Calculated properties

1. SnSi8C (space group R3m): PET-MAD-S 1.6 (machine-learned potential) volume 19.4 Å3/atom
2. AlBN2 (space group Pc): PBEsol volume 9.0 Å3/atom
3. CuAg9 (space group Pmmm): r2SCAN volume 16.7 Å3/atom
4. zinc-blende GaN (space group F-43m): LDA volume 11.1 Å3/atom; vs experiment: GaN (P63mc): volume 11.52 Å³/atom (diffraction)
5. OsKOCl4 (space group P-1): rev-vdW-DF2 (remark: doubtful: it relaxed to a cell whose proportions differ from the given one's by over 8%) volume 22.1 Å3/atom
6. ErFe2Si2 (space group I4/mmm): MACE-MPA-0 (machine-learned potential) volume 14.8 Å3/atom
7. In5N2PAs2 (space group Imm2): PBEsol volume 21.7 Å3/atom
8. calcium nitride (space group C2/m): PET-OMAD-S (machine-learned potential) volume 16.8 Å3/atom
9. PdNi3PtLa (space group Imma): r²SCAN+rVV10 volume 15.6 Å3/atom
10. silicon ditelluride (space group Ibam): r²SCAN+D3(BJ) volume 34.7 Å3/atom
11. IrSrBa2O6 (space group C2/m): HSE06 volume 15.7 Å3/atom; vs experiment: IrSrBa2O6 (R-3m): volume 15.63 Å³/atom (298 K, diffraction)
12. Cs2I3Br (space group Cm): r2SCAN volume 55.3 Å3/atom
13. Fr2MgF4 (space group I4/mmm): PBEsol volume 19.2 Å3/atom
14. YTeBr (space group Pmmn): r²SCAN+D3(BJ) volume 34.8 Å3/atom
15. Pt2W (space group Cmcm): r2SCAN volume 15.2 Å3/atom
16. BiKSe2 (space group R3m): MACE-MPA-0 (machine-learned potential) volume 31.6 Å3/atom; vs experiment: BiKSe2 (R-3m): volume 30.22 Å³/atom (298 K, diffraction)
17. Zn2Ti3N (space group P4_132): PET-MAD-S 1.6 (machine-learned potential) volume 13.1 Å3/atom
18. Al3B2As5 (space group I-4m2): PBEsol volume 18.8 Å3/atom
19. MoYN3 (space group Ama2): PET-OMAD-S (machine-learned potential) volume 14.4 Å3/atom
20. SnGa8 (space group I4/mmm): r2SCAN volume 19.1 Å3/atom
21. VNbS5 (space group P2_1/m): r²SCAN+D3(BJ)-ATM volume 18.7 Å3/atom
22. MgLi3La6Sr2 (space group I4mm): PET-OMat-S (machine-learned potential) volume 34.9 Å3/atom
23. Hf5TaAg2 (space group P-4m2): PET-OMAD-S (machine-learned potential) volume 19.5 Å3/atom
24. NiCo (space group R-3m): r2SCAN volume 10.6 Å3/atom
25. ZnRuHf2 (space group P4/mmm): PBEsol volume 17.0 Å3/atom
26. Y3AuZn2Al3 (space group P-62m): MACE-MPA-0 (machine-learned potential) volume 20.7 Å3/atom
27. AuRa2O3 (space group Immm): r2SCAN volume 19.9 Å3/atom
28. silver ferrite (space group C2/c): CHGNet 0.3.0 (machine-learned potential) (remark: doubtful: it relaxed to a cell whose proportions differ from the given one's by over 8%) volume 12.7 Å3/atom; vs experiment: AgFeO2 (R-3m): volume 12.39 Å³/atom (diffraction)
29. CaMgSb (space group I4/mmm): r2SCAN volume 26.7 Å3/atom
30. Co3RbO6 (space group C2/m): PBEsol volume 13.3 Å3/atom
31. NiCo2Fe3Mn6 (space group Cm): MEAM (force field) volume 11.8 Å3/atom
32. Bi2SnAu3 (space group Fmmm): HSE06 volume 24.8 Å3/atom